- CdZnGe₂O₆ in R3: SevenNet-l3i5 (machine-learned potential) polycrystalline shear modulus in the Voigt-Reuss-Hill approximation 41.30 GPa, polycrystalline Young's modulus (Hill) 110.1 GPa, elastic modulus C11 267.8 GPa, elastic modulus C12 121.2 GPa, elastic modulus C13 45.13 GPa, elastic modulus C33 129.6 GPa
- Cd₄SSeTe₂ in Pm: SevenNet-0 (machine-learned potential) polycrystalline shear modulus in the Voigt-Reuss-Hill approximation 10.03 GPa, polycrystalline Young's modulus (Hill) 27.59 GPa, Poisson's ratio (Voigt–Reuss–Hill average) 0.375, longitudinal sound speed in the polycrystalline material 3.087 km s⁻¹, shear sound speed (polycrystalline) 1.379 km s⁻¹, θ_D from the mean sound velocity 145.7 K
- 3R-copper indium oxide: PET-OMat-S (machine-learned potential) polycrystalline shear modulus in the Voigt-Reuss-Hill approximation 41.26 GPa, polycrystalline Young's modulus (Hill) 110.8 GPa, elastic modulus C11 164.4 GPa, elastic modulus C12 64.79 GPa, elastic modulus C13 89.52 GPa, elastic modulus C33 294.6 GPa
- CoPtCu in P3m1: MACE-MPA-0 (machine-learned potential) (remark: not the ground state) polycrystalline shear modulus in the Voigt-Reuss-Hill approximation 73.47 GPa, polycrystalline Young's modulus (Hill) 194.6 GPa, elastic modulus C11 319.3 GPa, elastic modulus C12 138.0 GPa, elastic modulus C13 109.9 GPa, elastic modulus C33 305.9 GPa
- SrAg₂ZrS₄ in Cmm2: PBE polycrystalline shear modulus in the Voigt-Reuss-Hill approximation 19.95 GPa, polycrystalline Young's modulus (Hill) 51.66 GPa
- AlSn2N in P63/mmc: PET-OMAD-S (machine-learned potential) polycrystalline shear modulus in the Voigt-Reuss-Hill approximation 23.66 GPa, polycrystalline Young's modulus (Hill) 63.38 GPa, elastic modulus C11 110.2 GPa, elastic modulus C12 51.14 GPa, elastic modulus C13 48.90 GPa, elastic modulus C33 80.67 GPa
- Nb₅As₆ in P6₃/mcm: PET-OMat-S (machine-learned potential) polycrystalline shear modulus in the Voigt-Reuss-Hill approximation 44.33 GPa, polycrystalline Young's modulus (Hill) 114.1 GPa, elastic modulus C11 144.2 GPa, elastic modulus C12 68.21 GPa, elastic modulus C13 67.87 GPa, elastic modulus C33 113.7 GPa
- BaMg₂Bi₂ in P3̄m1: PBEsol polycrystalline shear modulus in the Voigt-Reuss-Hill approximation 22.49 GPa, polycrystalline Young's modulus (Hill) 55.69 GPa, elastic modulus C11 66.62 GPa, elastic modulus C12 21.09 GPa, elastic modulus C13 21.04 GPa
- Zr2Nb4C3N3 in P3m1: MACE-MPA-0 (machine-learned potential) polycrystalline shear modulus in the Voigt-Reuss-Hill approximation 147.6 GPa, polycrystalline Young's modulus (Hill) 380.0 GPa, elastic modulus C11 512.8 GPa, elastic modulus C12 193.1 GPa, elastic modulus C13 192.9 GPa, elastic modulus C33 493.3 GPa
- TaTe₄ (tantalum tetratelluride) in P4/mcc: PBE polycrystalline shear modulus in the Voigt-Reuss-Hill approximation 18.71 GPa, polycrystalline Young's modulus (Hill) 46.86 GPa, elastic modulus C11 61.33 GPa, elastic modulus C12 20.51 GPa, elastic modulus C13 8.60 GPa, elastic modulus C33 86.43 GPa
- wurtzite zinc sulfide in P6₃mc: PBEsol+D3 polycrystalline shear modulus in the Voigt-Reuss-Hill approximation 30.87 GPa, polycrystalline Young's modulus (Hill) 83.48 GPa, elastic modulus C11 133.4 GPa, elastic modulus C12 76.32 GPa, elastic modulus C13 65.00 GPa [experiment: shear modulus 33.3 GPa (single crystal), Young's modulus 87.3 GPa (single crystal), C11 131.2 GPa, C12 66.3 GPa, C13 45 GPa (single crystal, ultrasonic)]
- NaAgCl₂ in P3m1: PET-OMAD-S (machine-learned potential) polycrystalline shear modulus in the Voigt-Reuss-Hill approximation 12.11 GPa, polycrystalline Young's modulus (Hill) 32.50 GPa, elastic modulus C11 49.82 GPa, elastic modulus C12 25.52 GPa, elastic modulus C13 28.12 GPa, elastic modulus C33 44.79 GPa
- wurtzite SiGe: GFN1-xTB (tight binding) polycrystalline shear modulus in the Voigt-Reuss-Hill approximation 38.09 GPa, polycrystalline Young's modulus (Hill) 97.86 GPa, elastic modulus C11 133.2 GPa, elastic modulus C12 52.27 GPa, elastic modulus C13 39.72 GPa, elastic modulus C33 151.8 GPa
- chalcopyrite ZnSnAs2 in I-42d: PBEsol polycrystalline shear modulus in the Voigt-Reuss-Hill approximation 31.98 GPa, polycrystalline Young's modulus (Hill) 81.67 GPa, elastic modulus C11 88.52 GPa, elastic modulus C12 47.35 GPa, elastic modulus C13 46.71 GPa, elastic modulus C33 90.77 GPa [experiment: Young's modulus 98 GPa]
- FePd6Au in P4/mmm: EAM (force field) polycrystalline shear modulus in the Voigt-Reuss-Hill approximation 48.64 GPa, polycrystalline Young's modulus (Hill) 134.4 GPa, elastic modulus C11 228.6 GPa, elastic modulus C12 170.7 GPa, elastic modulus C13 170.4 GPa, elastic modulus C33 220.4 GPa
- brookite titanium dioxide: rigid-ion Morse (force field) polycrystalline shear modulus in the Voigt-Reuss-Hill approximation 110.0 GPa, polycrystalline Young's modulus (Hill) 280.7 GPa, Poisson's ratio (Voigt–Reuss–Hill average) 0.276, longitudinal sound speed in the polycrystalline material 9.328 km s⁻¹, shear sound speed (polycrystalline) 5.185 km s⁻¹, θ_D from the mean sound velocity 777.6 K [experiment: TiO2 (phase not stated): shear modulus 111.5 GPa (ceramic, pore-free); TiO2 (rutile, P42/mnm): Young's modulus 283 GPa (ceramic), Poisson's ratio 0.27 (isotropic average), longitudinal speed of sound 9.2 km/s (polycrystal), transverse speed of sound 5.14 km/s (polycrystal, Hill average from single-crystal data), Debye temperature 778.1 K (298 K, from elastic constants, Hill average of single-crystal elastic constants, resonance)]